CsCNS, (100) slab, t ≈ 8 Å, outermost S atoms replaced with Se by PBE+D3(BJ) -> electron affinity 1.47 eV
gallium selenide (GaSe) (P-6m2), two-dimensional (2D) nanosheet, N = 4 layers by HSE06@PBE -> electron affinity 3.74 eV [observed: GaSe (phase not stated): electron affinity 3.35 eV]
Bi4S3Te3 (C2/m), sheet, 2 layers by LDA -> electron affinity 5.10 eV
CuPt-ordered In0.5Ga0.5Sb, (11-20) face, 4.5 Å slab by PBEsol -> electron affinity 3.83 eV
beta-germanium nitride (P6_3/m), (0001) face, 7.7 Å slab by HSE06@PBE -> electron affinity 4.75 eV
ordered CdSe0.5Te0.5 (P3m1), (11-20) face, 4.4 Å slab by HSE06@PBE -> electron affinity 3.31 eV
aluminum antimonide (AlSb), (110) face, 11.0 Å slab by HSE06@PBE -> electron affinity 4.01 eV [observed: electron affinity 3.6 eV (single crystal, (110) face, 300 K)]
GeSi2N4 (P2_1/m), (010) face, 4.5 Å slab by LDA -> electron affinity 5.60 eV
SrCaF4 (P4/mmm), (101) surface, 6.5 Å film by PBEsol -> electron affinity 1.33 eV
PAsO4 (Pnma), two-dimensional (2D) nanosheet, 1L by HSE06@PBE -> electron affinity 3.69 eV
WMoS2Se2 (Cm), two-dimensional (2D) nanosheet, N = 3 layers by LDA (remark: doubtful) -> electron affinity 4.20 eV
ordered Ga0.2Al0.8As (Imm2), (100) face, 8.0 Å slab by HSE06@PBE -> electron affinity 3.91 eV
LiBGeO4 (I-4), (100) face, 4.5 Å slab by PBEsol -> electron affinity 4.97 eV
ordered InSe0.5S0.5 (R3m), two-dimensional (2D) nanosheet, N = 2 layers by PBE+D3(BJ) (remark: doubtful) -> electron affinity 4.84 eV
2H-MoTe2 (P63/mmc), sheet, 2 layers by rev-vdW-DF2 -> electron affinity 4.08 eV [observed: MoTe2 (P63/mmc): electron affinity 4.14 eV (film, 5.6 nm, UPS valence edge combined with the Tauc gap)]
α-GeSe (Pnma), sheet, 2 layers by rev-vdW-DF2 -> electron affinity 3.73 eV [observed: GeSe (Pnma): electron affinity 4.27 eV (ionisation energy less the band gap)]
PbSnS2 (R-3m), (10-10) surface, 4.8 Å film by LAK -> electron affinity 3.79 eV
α-lead fluoride, (001) face, 15.7 Å slab by RPBE -> electron affinity 1.93 eV
Mg3Zn2CdO6 (P31m), (10-10) face, 14.9 Å slab by r2SCAN -> electron affinity 3.93 eV
ZrO2, (100) film, about 8 Å thick, with S for the outermost O by PBEsol -> electron affinity 5.24 eV
In2Ga4Se3S3 (Cm), two-dimensional (2D) nanosheet, N = 2 layers by PBE+D3(BJ) (remark: doubtful) -> electron affinity 4.41 eV
ordered Hf0.5Zr0.5Se2 (C2/m), two-dimensional (2D) nanosheet, N = 4 layers by LDA -> electron affinity 5.52 eV
anatase titanium dioxide, (110) face, 12.0 Å slab by PBE -> electron affinity 4.56 eV [observed: TiO2 (anatase, I41/amd): electron affinity 4.1 eV (conduction band minimum relative to vacuum)]
β-gallium(II) sulfide, two-dimensional (2D) nanosheet, N = 4 layers by PBE0@PBE -> electron affinity 3.36 eV
In2S3 (R-3c), (10-11) surface, 11.0 Å film by PW91 -> electron affinity 5.49 eV
GaBNP (R3m), (11-20) face, 4.8 Å slab by PBE -> electron affinity 4.76 eV
ordered MoSe1.5Te0.5, two-dimensional (2D) nanosheet by HSE06 -> electron affinity 3.75 eV
beta-silicon nitride, (0001) face, 5.8 Å slab by r2SCAN+D4 -> electron affinity 3.55 eV [observed: Si3N4 (amorphous): electron affinity 2.1 eV]
InBP2 (P3m1), (11-20) face, 3.6 Å slab by LDA -> electron affinity 4.61 eV
Tl2AlInSe4 (I-42m), (100) face, 8.0 Å slab by rev-vdW-DF2 -> electron affinity 4.99 eV
KF (Fm-3m), (110) surface, 3.8 Å film by HSE06@PBE -> electron affinity 0.83 eV
Ga2AlNP2 (P3m1), (11-20) face, 7.3 Å slab by PBEsol -> electron affinity 4.19 eV